Simulation summary

Q: What does DFT-PBE give for RhRu<sub>5</sub> in P-3m1?
A: The atomic volume is 14 Å³ per atom.

Task: estimate the DFT-r2SCAN result for Co3S4 in Fd-3m.
Answer: density of states within about 0.4 eV of the Fermi energy 0.642 states/eV per atom

Q: What does DFT-PBEsol give for rutile HfO<sub>2</sub>?
A: The atomic volume is 12 Å³ per atom.
Experimentally, HfO2 (P21/c) has a volume of 11.53 Å³/atom (diffraction).

Task: estimate the DFT-PBE result for W6Mo in Fmmm (-2% biaxial strain in the (010) plane).
Answer: density of states within about 0.2 eV of the Fermi energy 0.486 states/eV per atom, strain energy 23.14 meV per atom and mean in-plane stress σ<sub>∥</sub> (positive = tensile) -11.73 GPa

Task: estimate the DFT-PBE result for ordered Sn<sub>0.75</sub>Si<sub>0.25</sub>O<sub>2</sub> in R-3.
Answer: compression modulus 212 GPa

Q: What does RPBE give for rock-salt NbC in Fm-3m (P = 3 GPa)?
A: The atomic volume is 11 Å³ per atom.
In the lab, NbC (Fm-3m) at ambient pressure shows a volume of 11.16 Å³/atom (diffraction).

Q: What does DFT-PBE give for HfCu<sub>3</sub>NaSe<sub>4</sub> in P-43m?
A: The calculated smallest valence-to-conduction band gap at the same k-point is 1.480 eV.

Q: What does HSE06@PBE give for GaCsS<sub>2</sub>-mC16?
A: The calculated smallest valence-to-conduction band gap at the same k-point is 4.040 eV.